Calculations on MgAuZn (I4mm) with r2SCAN yield a volume per atom of 17 Å³ per atom.
With r2SCAN, we obtain for Ca$_3$Sc$_2$Ge$_3$O$_{12}$ (Ia-3d) a volume per atom of 12 Å³ per atom. Experimentally, Ca3Sc2Ge3O12 (Ia-3d) has a volume of 12.24 Å³/atom (diffraction).
Calculations on LiMn2SbO6 (R3) with r²SCAN+U yield a volume per atom of 11 Å³ per atom.
With r2SCAN, we obtain for MgSc6Se8 (Fm-3m) a volume per atom of 21 Å³ per atom.
With r2SCAN, we obtain for La$_2$BiO$_5$ (C2) a volume per atom of 17 Å³ per atom.
Calculations on Rb2UIBr5 (Cm) with r²SCAN+U yield a volume per atom of 40 Å³ per atom.
With r²SCAN+rVV10, we obtain for NiMnSnSe3 (P21/m) a volume per atom of 22 Å³ per atom.
Calculations on C$_{14}$H$_{18}$N$_4$O$_2$ (P-1) with r²SCAN+rVV10 yield a volume per atom of 9 Å³ per atom.
Calculations on Ti5NbGa4 (P4/mmm) with r2SCAN yield a volume per atom of 16 Å³ per atom.
Calculations on SrCuRuO$_5$ (C2/c) with r2SCAN yield a volume per atom of 13 Å³ per atom.
Calculations on PuTa$_3$O$_{10}$ (Fddd) with r²SCAN+U yield a volume per atom of 14 Å³ per atom.
Calculations on D019 MoRh3 (P63/mmc) with r2SCAN yield a volume per atom of 14 Å³ per atom. In experiments on it, the volume is 14.02 Å³/atom (diffraction).
Calculations on ZrAg$_3$In (Cmcm) with r2SCAN yield a volume per atom of 19 Å³ per atom.
With r2SCAN, we obtain for Sc$_2$IrAuC (P4/mmm) a volume per atom of 16 Å³ per atom.
With r2SCAN, we obtain for YMgAg$_6$ (C2/m) a volume per atom of 19 Å³ per atom.
Calculations on RaGa$_2$I$_8$ (C2/m) with r²SCAN+rVV10 yield a volume per atom of 44 Å³ per atom.
With r2SCAN, we obtain for La$_5$Bi (Cmmm) a volume per atom of 35 Å³ per atom.
With r2SCAN, we obtain for Cr$_3$MnRh$_{12}$ (P4/mmm) a volume per atom of 14 Å³ per atom.
Calculations on YbFe5P3 (Pnma) with r2SCAN yield a volume per atom of 13 Å³ per atom.
With r2SCAN, we obtain for Ti$_5$Sn$_3$ (P6$_3$/mcm) a volume per atom of 19 Å³ per atom. When it is measured, the volume is 19.13 Å³/atom (diffraction).
Calculations on WRh$_2$Pt$_4$ (C2/m) with r2SCAN yield a volume per atom of 15 Å³ per atom.
Calculations on Cs$_2$HgSiCl$_6$ (Fm-3m) with r²SCAN+rVV10 yield a volume per atom of 31 Å³ per atom.
With r2SCAN, we obtain for Ca$_3$Mg$_4$Ag$_4$ (Immm) a volume per atom of 24 Å³ per atom.
With r2SCAN, we obtain for LaYS$_2$ (R3m) a volume per atom of 24 Å³ per atom.